First-principles data

[DFT-r2SCAN] SnSc₃ (#194): bulk modulus B = 72 GPa
[r2SCAN+rVV10] WTa(110) surface (#65): surface energy γ = 3.72 J/m^2
[r2SCAN+rVV10] Na2MgGeTe4 (C2): average volume per atom = 31.4 Å³/atom
[DFT-r2SCAN] SnCdGd (#194): enthalpy of formation = -0.57 eV/atom
[r2SCAN, harmonic] InPd₂Ca₂ (#15): frequency of the lowest-lying optic mode at the Brillouin-zone centre (r²SCAN, imaginary taken as negative) = 71 1/cm, highest Γ-point phonon frequency without LO-TO splitting (r2SCAN) = 199 1/cm, lowest phonon frequency at cell-doubling wave vectors from r2SCAN (negative values denote imaginary modes) = 41 1/cm, r²SCAN minimum phonon frequency (negative if imaginary, otherwise set to 0) = 0 1/cm, upper limit of the r2SCAN phonon spectrum = 206 1/cm, mean phonon wavenumber at the r²SCAN level = 126 1/cm
[DFT-r2SCAN] Hg₃Dy₂(110) surface (#139): surface energy γ = 0.77 J/m^2
[r2SCAN with independent particles and G0W0's gap, at 589 nm] Ga₂TeS₂ (#109), gap: G0W0, wavelength: 589, thickness: 500: real part of the refractive index at 589 nm (provided the direct gap exceeds the photon energy) = 2.48, optical birefringence at λ = 589 nm (provided ħω is below the direct bandgap) = 0.013
[DFT-r2SCAN] Ta₃KS₆ (#189): average volume per atom = 23.9 Å³/atom
[r2SCAN+U] Re₂Fe₂Ca₃O₁₂ (#1): total magnetic moment per atom = 0.00 μB per atom
[DFT-r2SCAN] Sm2O3 (C2/m): enthalpy of formation = -3.72 eV/atom [observed: formation enthalpy = -1823 kJ/mol (powder, 298.15 K, assessed combustion and solution calorimetry)]
[DFT-r2SCAN] Ta₂Mn₄O₉ (#165): enthalpy of formation = -2.53 eV/atom
[DFT-r2SCAN] B2 MnNi (Pm-3m), (111) surface: E_vac − EF = 4.01 eV